DFT results

Within rMS-RPBEl, Al5GaSbAs5 (space group Pmm2) ([100]–[010] shear strain: +1.5%) is found to have a directionally averaged hole effective mass (harmonic mean) of 0.265 m_0, an E(ε) − E(0) of 0.524 meV atom⁻¹ and a shear stress component of 0.452 GPa.
Ru5Ag4 (space group I4/mmm) was studied in DFT (r2SCAN), where its mean atomic volume equals 15.2 Å³/atom.
CuEuTeF (space group P4/nmm) was studied in DFT-PBEsol, where its net spin moment equals 1.75 μB per atom.
Within hybrid DFT (HSE06), Ba4Zn6TlCdSn8 (space group I-42m) is found to have a mean atomic volume of 27.1 Å³/atom.
Within r²SCAN+D3(BJ), C14H12N2S4 (space group P-1) (at 2 GPa) (remark: doubtful) is found to have an effective mass of electrons of 2.17 m_0.
Y3NiZn2Al3 (space group P-62m) was studied in DFT-PBEsol, where its formation energy per atom equals -0.55 eV per atom.
Within DFT (r2SCAN), Au2Ca4O (space group P21/m) is found to have a density of states within about 0.4 eV of the Fermi energy of 0.422 states/eV per atom.
Within DFT (r2SCAN), TiGe3 (space group Cmcm) is found to have a lattice parameter a of 3.742 angstrom, a unit-cell edge length b of 19.00 angstrom, a c-axis lattice parameter of 3.771 angstrom, a volumetric mass density of 6.582 g/cm^3 and an average nearest-neighbor distance of 2.559 angstrom.
Within r²SCAN+rVV10, cinnabar-type HgSe ([11-20]–[1-100] shear strain: +2.4%) is found to have a computed direct band gap of 1.024 eV. Measurements on unstrained HgSe (F-43m) find a band gap of 0.0 eV (zero-gap material).
Within DFT (r2SCAN), ordered Cd0.75Zn0.25S0.75Te0.25 (space group P3m1) is found to have a lattice parameter a of 4.178 angstrom, a c-axis lattice parameter of 13.84 angstrom, a volumetric mass density of 4.972 g/cm^3, an average nearest-neighbor distance of 2.509 angstrom, a shortest center-to-vertex distance in the Te coordination polyhedron of 2.749 angstrom and a maximum distance from Te to its first-shell neighbors of 2.815 angstrom.
Within DFT (r2SCAN), Pb (space group Im-3m) (+1% [001] uniaxial strain) is found to have a mean atomic volume of 30.9 Å³/atom. In the lab, unstrained Pb (Fm-3m) shows a volume of 30.33 Å³/atom (diffraction).
calcite-type FeBO3 (space group R-3c) (-1% [0001] uniaxial strain) was studied in DFT-PBEsol, where its computed band gap equals 0.62 eV.